DFT results

PtNi3GeSi3 in Pm by MACE-MPA-0 (machine-learned potential) -> min. optical phonon freq. at Γ (imag. as negative) 95.13 1/cm
double perovskite ScPb2SbO6, (001)-plane biaxial strain: +3% by SevenNet-l3i5 (machine-learned potential) -> strain-induced change in total energy 19.86 meV per atom, avg. in-plane stress (+ = tension) 7.318 GPa
Sc4AlInN6 in Pm by LDA -> hole effective mass m_h* harmonically averaged over directions 0.618 m_e
trigonal PdCuIn in P3m1, #156 by PBE -> heat of formation -0.21 eV atom⁻¹
CoTe2 in P-3m1 by LDA -> heat of formation -0.20 eV atom⁻¹; vs observed: CoTe2 (Pnnm): formation enthalpy -19.5 kcal/mol (measured at 603-723 K, corrected to 298 K with estimated heat capacity change, emf cell)
monoclinic In2GeSiO7 in Cm, #8, (001)-plane biaxial strain: +3% by HSE06@PBE -> calculated band-gap energy 3.97 eV
SnZnS2 in Pm, -4.5% biaxial strain in the (010) plane, other dimensions held by rev-vdW-DF2 -> mean nearest-neighbor separation 2.364 Å, shortest bond length from S to its first coordination sphere 2.277 Å, longest S bond length in the first coordination shell 2.289 Å
orthorhombic GaAlSbBi in Pmm2, #25 by PET-MAD-S 1.6 (machine-learned potential) (remark: without LO-TO splitting) -> ω_max(Γ) 312 1/cm
PtIn2 in Fm-3m by PBEsol -> lattice constant a 6.373 Å, ρ 10.90 g/cm³, mean nearest-neighbor separation 2.760 Å, shortest bond length from Pt to its first coordination sphere 2.760 Å, longest Pt bond length in the first coordination shell 2.760 Å; vs observed: a = 6.36 Å (CaF2 type), density 10.94 g/cm³ (damiaoite, given as specific gravity)
KLaTi2O6 in P4/mmm, +2.4% shear strain between [100] and [001] by MACE-MPA-0 (machine-learned potential) -> strain-induced change in total energy 2.070 meV per atom, shearing stress 2.272 GPa
cubic CsTlCl3 in Fm-3m, #225 by PBE+D3(BJ) -> calculated smallest valence-to-conduction band gap at the same k-point 1.593 eV
trigonal Hf2MoN3 in P-3m1, #164, (0001)-plane biaxial strain: -1.2% by PBE -> density of electronic states g(E) within roughly 0.2 eV on either side of the Fermi level 0.448 states/eV per atom, strain-induced change in total energy 2.648 meV per atom, avg. in-plane stress (+ = tension) -3.296 GPa
SiSn in Pmma by LDA -> min. optical phonon freq. at Γ (imag. as negative) 29.21 1/cm
rhombohedral InGaAl2O6 in R3, #146, (10-10)-plane biaxial strain: -2% by PBE+D3(BJ) -> conduction-band effective mass 0.29 m_e
monoclinic MgCdZn2O4 in Pm, #6 by PBEsol+D3 -> cell volume per atom 13.2 Å3/atom
rhombohedral MgSnO3 in R32, #155 by r²SCAN+rVV10 (remark: doubtful) -> hole effective mass m_h* harmonically averaged over directions 2.204 m_e
Ta2VC3 in I4/mmm, -0.75% biaxial strain in the (001) plane by revTPSS -> cell volume per atom 10.3 Å3/atom
alpha-WSi2 by PW91 -> cell volume per atom 13.7 Å3/atom; vs observed: volume 13.48 Å³/atom (diffraction)
Cs2S3 in Cmc21 by PBE -> cell volume per atom 36.9 Å3/atom; vs observed: volume 34.21 Å³/atom (diffraction)
rhombohedral LaScSb2O6 in R3m, #160 by r²SCAN+rVV10 -> hole effective mass m_h* harmonically averaged over directions 2.579 m_e
monoclinic FeCoB2 in P2_1/m, #11, under uniaxial strain of +4.5% in the [001] direction, other dimensions fixed by PBEsol -> density of electronic states g(E) within roughly 0.2 eV on either side of the Fermi level 0.668 states/eV per atom, spin polarisation in the vicinity of the Fermi level -66.08 %, largest local magnetic moment (spin contribution) 1.142 Bohr magnetons, uniaxial normal stress (compression negative) 16.45 GPa
orthorhombic ZrWC2 in Pmm2, #25, ε_[001] = -1%, uniaxial by r2SCAN -> cell volume per atom 11.8 Å3/atom
α-AgSbS2 in C2/c, #15 by r2SCAN -> hole effective mass m_h* harmonically averaged over directions 1.123 m_e
tetragonal RuFe2Pd in P4/mmm, #123, at a pressure of 2 GPa by PBE (remark: doubtful) -> density of electronic states g(E) within roughly 0.4 eV on either side of the Fermi level 1.252 states/eV per atom, largest local magnetic moment (spin contribution) 2.817 Bohr magnetons